Calculated properties

Compound  Space group  System  lab value  Functional  Remark  Result
ordered Mg0.4Cd0.4Zn0.2S  #44  -  -  PET-MAD-S 1.6 (machine-learned potential)  -  lowest zone-center optical phonon frequency (negative if imaginary) 46.01 cm^-1; mean phonon thermal conductivity κph at a temperature of 300 K 9.492 W m-1 K-1; average κL at 300 K (isotopically pure) 9.793 W m-1 K-1
Tl3In2I5  C2/m  -  -  MS0  doubtful: it includes the strain energy of another functional's geometry  E_form -0.62 eV/atom
HfPdAgSi2  #119  -  -  r²SCAN-L  -  average volume per atom 16.3 Å³ per atom
TeO3  R-3c  -0.8% uniaxial strain along [0001]  unstrained TeO3 (VF3-type rhombohedral (phase I, beta-TeO3), R-3c): band gap = 3.25 eV (powder)  DD-PBE0  -  calculated band gap 3.26 eV
ordered Sn0.5Ge0.125Si0.375  #160  -  -  PBEsol  -  lowest zone-center optical phonon frequency (negative if imaginary) 26.94 cm^-1
NbTi2MoB4  Amm2  on the lattice of NbW2MoB4  -  PBEsol  -  room-temperature resistivity 14.9 μΩ-cm
Ca2AsCl  #123  -  -  PBEsol  -  G_Hill 30.08 GPa; Young's modulus (Voigt–Reuss–Hill average) 73.71 GPa; stiffness matrix element C11 75.26 GPa; stiffness matrix element C12 33.99 GPa; stiffness matrix element C13 11.80 GPa; stiffness matrix element C33 142.3 GPa
BaCoCuP2  I-4m2  -  -  r²SCAN  -  average DOS within approximately ±0.2 eV of the Fermi level 0.734 states/eV per atom
BaMnNiSb2  #22  -  -  LDA  -  magnetization M 0.66 μ_B/atom
Be3N2  #194  biaxial ε∥ = -1.2%, (0001) plane  -  PBEsol  -  lowest zone-center optical phonon frequency (negative if imaginary) 240.8 cm^-1
P2Se5  #43  -  -  r²SCAN  -  ε∞ (isotropic average) 5.147; static refractive index n(0) averaged over directions 2.269
HgGaAsS  #160  -  -  WC  -  calculated band gap 0.00 eV